GGA-PBE gives Ta3C2 in R3m a volume per atom of 12.9 Å3/atom.
revPBE gives cubic barium metatitanate (+1% uniaxial strain along [001]) an electron effective mass of 0.58 mₑ. Experimentally, BaTiO3 (P4mm) has an electron mass of 6.5 m_e (n-type).
GGA-PBE gives WZ aluminium arsenide a mass density of 3.593 g/cm^3, an avg. NN distance rNN of 2.480 Å, a unit-cell parameter a of 4.045 Å, a c of 6.646 Å and an average of the 4 shortest interatomic distances from the As site of 2.482 Å. In experiments on AlAs (zincblende, F-43m), the density is 3.76 g/cm³.
DFT-LDA gives HgPbS2 in No. 156 a volume per atom of 28.5 Å3/atom.
GGA-PBEsol gives NbV2RuO8 in No. 8 (+1.5% uniaxial strain along [001]) a magnetization M of 0.08 μ_B/atom.
SevenNet-l3i5 (machine-learned potential) predicts that ScGe2TaO6 in P4/mmm (remark: without LO-TO splitting) has a highest optical phonon frequency at Γ of 782 cm-1.
optB88-vdW gives Ba2HgCuO4 in P4/mmm (+0.8% biaxial strain in the (100) plane) a density of states within about 0.2 eV of the Fermi energy of 0.088 states/eV per atom.
PET-MAD-S 1.6 (machine-learned potential) predicts that AgCuCl2 in R-3m has a minimum optical phonon frequency ω_min at the Γ point (imaginary modes negative) of 40.56 cm-1.
PET-MAD-S 1.6 (machine-learned potential) predicts that YAl2 in Fd-3m (-1% biaxial strain in the (001) plane) has a minimum optical phonon frequency ω_min at the Γ point (imaginary modes negative) of 144.7 cm-1.
GGA-PBEsol predicts that AlGa in No. 12 (+3% biaxial strain in the (001) plane, other dimensions held) has a ⟨vF⟩ of 12.94 10⁵ m/s, a strain-induced change in total energy of 14.45 meV atom⁻¹ and an average in-plane stress (tensile positive) of 4.168 GPa.
GGA-PBEsol predicts that PtCo5Mn2 in No. 123 (remark: doubtful) has a density of states within about 0.2 eV of the Fermi energy of 1.397 states/eV per atom.
GGA-PBE predicts that a 2D sheet of tungsten(IV) telluride has a computed band-gap energy of 1.08 eV.
GGA-PBE predicts that MgSnO2 in Cm has a computed band-gap energy of 0.00 eV.
PW91 predicts that ZrMo3Fe3Si6 in Cmm2 (remark: not the ground state) has a magnetization M of 0.47 μ_B/atom.
GGA-PBE gives TiHfN2 in No. 59 (+2.4% shear strain between [010] and [001]) an avg. NN distance rNN of 2.165 Å, a distance from nitrogen to the closest atom in its first coordination shell of 2.135 Å and a maximum distance from N to its first-shell neighbors of 2.256 Å.
GGA-PBEsol predicts that Sn2Cd3Pt3 in No. 25 has a density of states within about 0.2 eV of the Fermi energy of 0.372 states/eV per atom.
GW (G₀W₀@PBEsol) predicts that niobium(V) fluoride in No. 87 (on the lattice of BiF5) has a computed minimum direct energy gap of 8.299 eV.
PET-OMat-S (machine-learned potential) gives AlN in F-43m (+0.75% uniaxial strain along [111]) a volume per atom of 10.7 Å3/atom. When unstrained AlN (P63mc) is measured, the volume is 10.43 Å³/atom (diffraction).
GGA-PBEsol predicts that Mn4ZnCdO8 in No. 22 (+3% biaxial strain in the (001) plane) has a largest atomic spin magnetic moment of 3.075 μB, a strain-induced change in total energy of 10.42 meV atom⁻¹ and an average in-plane stress (tensile positive) of 4.985 GPa.
GW (G₀W₀@PBE) predicts that AlGaIn2As4 in No. 25 (-2.4% biaxial strain in the (100) plane) has a computed minimum direct energy gap of 0.938 eV.
MACE-MPA-0+D3(BJ) (machine-learned potential) predicts that ZnSn2O3 in No. 129 has a formation enthalpy of -1.39 eV atom⁻¹.
PET-OMat-S (machine-learned potential) predicts that Cr4MgO8 in No. 216 (+1% biaxial strain in the (001) plane) has a strain-induced change in total energy of 0.905 meV atom⁻¹ and an average in-plane stress (tensile positive) of 1.307 GPa.
rigid-ion Morse (force field) predicts that Ba4SrZr5O15 in Cmmm has a K0 of 180 GPa.
GW (G₀W₀@LDA) predicts that dipotassium monosulfide in No. 194 has a computed band-gap energy of 4.00 eV.